Calculated properties

Crystal, Space group, System, Functional, Remark, Result, measured
TlBiTe2 (thallium bismuth telluride), "R-3m, rhombohedral", -, r2SCAN-L, -, energy of formation -0.37 eV per atom, -
NaCl-type calcium selenide, -, -, vdW-DF-cx, -, elastic constant C33 120 GPa; elastic constant C44 27.3 GPa; elastic constant C66 27.3 GPa, -
sillenite-type Bi12TiO20, -, r2SCAN-optimized structure, CAM-B3LYP, -, theoretical band gap 6.35 eV, "band gap = 3.1 eV (sillenite, single crystal)"
delta-yttrium dihydride, "Fm-3m, cubic", -, "MACE-MPA-0 (a learned potential that was trained on PBE), at its own relaxed structure and not DFT's", -, energy of formation -0.69 eV per atom, formation enthalpy = -225 kJ/mol
CuF (copper(I) fluoride), "F-43m, cubic", -, PBE, -, volume 14.5 Å³ per atom, -
Ce15B8N25, R-3c, -, PBEsol, -, lattice constant a 13.954 Å; lattice constant c 20.648 Å, "a = 14.5, c = 21.155 Å (diffraction)"
InSb2Se4Br, C2/m, on the r2SCAN+rVV10 structure, "G₀W₀@r2SCAN, plus r2SCAN's shift by spin-orbit coupling", -, theoretical band gap 1.64 eV, band gap = 1.35 eV (UV-vis diffuse reflectance)
Ba2InSbSe5, "Cmc21, orthorhombic", -, RPBE, -, lattice constant a 4.389 Å; lattice constant b 19.674 Å; lattice constant c 13.578 Å, "a = 4.305, b = 18.968, c = 13.034 Å (153 K, diffraction, on the paper's own axes)"
Heusler LiPd2Ge, "Fm-3m, cubic", -, revPBE+D3, -, longitudinal speed of sound 4.72 km/s; transverse speed of sound 2.12 km/s; Debye temperature 285 K, "Debye temperature = 244 K (from the heat capacity's T³ term, on a polycrystal)"
Cu2ZnSnSe4, I-42m, -, BEEF-vdW, -, lattice constant a 5.812 Å; lattice constant c 11.658 Å, "a = 5.681, c = 11.34 Å (stannite, 300 K)"
Fe4O5, Cmcm, -, vdW-DF3-opt2, -, energy of formation -1.26 eV per atom, -
hcp zinc, "P63/mmc, hexagonal", -, r2SCAN+D3, "the same as without the splitting, since it has no polar mode", highest phonon at Γ with LO-TO splitting 169 cm⁻¹, -
orthorhombic barium orthosilicate, -, -, MS2, -, lattice constant a 7.502 Å; lattice constant b 5.783 Å; lattice constant c 10.249 Å, "a = 7.513, b = 5.772, c = 10.225 Å (diffraction, on the paper's own axes)"
BaCuSF, P4/nmm, on the r2SCAN structure, HSE06, -, theoretical least direct gap 2.76 eV, band gap = 3.2 eV (optical measurement)
senarmontite (antimony trioxide), -, -, r2SCANh, -, theoretical band gap 4.35 eV, band gap = 4.2 eV (senarmontite)
diamond (carbon), -, -, OFR2, -, lattice constant a 3.574 Å, "a = 3.567 Å (diamond, 298 K, recovered after high-pressure laser heating, powder XRD)"
Fe3P (triiron phosphide), "I-4, tetragonal", -, RPBE, -, bulk modulus 161 GPa, "bulk modulus = 162.4 GPa (tetragonal schreibersite-type, 300 K, single-crystal and powder XRD in diamond anvil cell)"
chalcopyrite copper gallium telluride, -, -, r2SCAN0, -, lattice constant a 6.033 Å; lattice constant c 11.947 Å, "a = 6.019, c = 11.931 Å (polycrystal, 99% dense, powder XRD)"
ZnSb2O6, P42/mnm, on the r2SCAN structure, G₀W₀@PBE, -, theoretical band gap 2.90 eV, "band gap = 3.38 eV (tri-rutile, single crystal, optical absorption)"
TiB, Pnma, -, AM05, -, energy of formation -0.89 eV per atom, "formation enthalpy = -160.25 kJ/mol, or -0.83044 eV/atom (298 K)"
Ga2Sn2S5, "Pna21, orthorhombic", -, vdW-DF-cx, -, theoretical band gap 1.48 eV, Ga2Sn2S5 (orthorhombic): band gap = 2.02 eV
BiNbO4 (bismuth niobate), "Pnna, orthorhombic", -, BLYP, -, lattice constant a 5.899 Å; lattice constant b 11.973 Å; lattice constant c 5.148 Å, "a = 5.683, b = 11.717, c = 4.985 Å (diffraction, on the paper's own axes)"
tetragonal zircon bismuth vanadate, -, -, r2SCANh, -, lattice constant a 7.285 Å; lattice constant c 6.423 Å, "a = 7.307, c = 6.466 Å"
KAsSe2, "Cc, monoclinic", -, revPBE, -, theoretical band gap 1.70 eV, -